| crystal | symmetry | case | theory | remark | result | experiment |
|---|---|---|---|---|---|---|
| rhombohedral CoNiGe₄ | R-3m | - | PET-OMat-S (machine-learned potential) | without LO-TO splitting | top optical phonon 231 cm⁻¹ | - |
| monoclinic W₃Pt₂Si₄ | C2/m | - | MACE-MPA-0 (machine-learned potential) | - | lowest optical phonon at the zone centre (negative if imaginary) 76.12 cm⁻¹ | - |
| rhombohedral ordered LiNb₀.₅Ta₀.₅O₃ | R-3 | 100% unlike-species pairs, R-3 ordering | PBEsol | - | mean electron mass 3.00 electron masses | - |
| hexagonal Sc₂ZnSiO₆ | P-6m2 | - | MACE-MPA-0 (machine-learned potential) | without LO-TO splitting | top optical phonon 1008 cm⁻¹ | - |
| orthorhombic manganese(II) telluride | Cmcm | ε_[010] = -3%, uniaxial | LDA | - | density of states within about 0.4 eV of the Fermi level 0.580 states/eV per atom; largest spin moment on one atom 4.020 μB | unstrained MnTe (NiAs type, P63/mmc): ordered moment = 5 μB (for Mn) |
| tetragonal Sr₂TiMnO₆ | P4/mmm | biaxially strained by +0.8% in the (001) plane | PBEsol | not the ground state | strain normal to the (001) plane -0.472 % | - |
| CePtSi2 | Cmcm | -0.5% biaxial strain in the (100) plane | PBE | - | spin polarisation near the Fermi level 51.31 %; largest spin moment on one atom 0.316 μB; energy relative to the unstrained cell 0.636 meV/atom; mean in-plane stress, positive in tension -1.132 GPa | unstrained CePtSi2 (CeNiGe2-type orthorhombic, Cmcm): ordered moment = 0.45 μB (powder, for Ce, 0.3 K, neutron diffraction) |
| Ti3Nb3Al2C4 | P3m1 | - | SCAN | - | density of states within about 0.4 eV of the Fermi level 0.343 states/eV per atom | - |
| orthorhombic GaC₂N | P222₁ | - | SevenNet-0 (machine-learned potential) | doubtful: it relaxed to a cell whose proportions differ from the given one's by over 8% | volume 8.3 Å³ per atom | - |
| tetragonal ordered AlAs₀.₅P₀.₅ | P-4m2 | ε_[110] = -1.5%, uniaxial | PBE | - | lowest optical phonon at the zone centre (negative if imaginary) 119.4 cm⁻¹; mean electronic relative permittivity 8.788 | - |
| LuMn2NiGa2 | P-62m | - | PBE | - | largest spin moment on one atom 2.690 μB | - |
| trigonal Co₂NiSi₆ | P-3m1 | (0001) biaxial strain, ε∥ = -1.5%, ε⊥ = 0 | PBEsol | doubtful | energy relative to the unstrained cell 8.171 meV/atom | - |
| antifluorite lithium telluride | Fm-3m | - | PBE | - | static permittivity 8.7 | - |
| monoclinic PbCdSn₂S₄ | C2/m | biaxially strained by -1.5% in the (100) plane | PBEsol | - | energy relative to the unstrained cell 2.688 meV/atom; mean in-plane stress, positive in tension -1.185 GPa | - |
| trigonal TaNbC | P3m1 | - | PBE | - | density of states within about 0.2 eV of the Fermi level 0.290 states/eV per atom; mean Fermi velocity 3.515 10⁵ m/s; shear modulus (Hill average) 124.7 GPa; Young's modulus (Hill average) 318.8 GPa; elastic constant C11 440.0 GPa; elastic constant C12 150.3 GPa | - |
| rhombohedral ordered CdS₀.₅Se₀.₅ | R3m | - | vdW-DF | - | volume 29.8 Å³ per atom | - |
| cubic PbCaFeNbO₆ | F-43m | - | WC | - | theoretical band gap 0.00 eV | - |
| ordered In₀.₅Ga₀.₅S | - | 2D slab | r²SCAN | - | mean electron mass 0.23 electron masses | - |
| cubic BaLaFe₂O₆ | Fm-3m | - | WC | - | net moment 0.68 μB per atom | - |
| rhombohedral Ga₂CS | R3m | - | PBE | - | lattice constant a 3.511 Å; lattice constant c 18.65 Å; density 4.592 g/cm³; mean distance to the nearest neighbour 2.085 Å; shortest distance from Ga to its first shell of neighbours 1.966 Å; longest distance from Ga to its first shell of neighbours 2.057 Å | - |
| HfNb2CN2 | Immm | - | PBEsol | - | volume 11.0 Å³ per atom | - |
| trigonal BiAsTe₂ | P3m1 | - | MACE-MPA-0+D3(BJ) (machine-learned potential) | - | elastic constant C44 19.53 GPa; Poisson's ratio (Hill average) 0.345; longitudinal speed of sound in a polycrystal 3.003 km/s; transverse speed of sound in a polycrystal 1.459 km/s; elastic Debye temperature 157.6 K | - |
| FeCd13 | C2/m | -1.5% uniaxial strain along [010] | PBEsol | doubtful | energy relative to the unstrained cell 0.525 meV/atom | - |
| monoclinic Nb₁₂Pt₂AgAl | P2/m | - | PBE | - | density of states within about 0.4 eV of the Fermi level 1.037 states/eV per atom | - |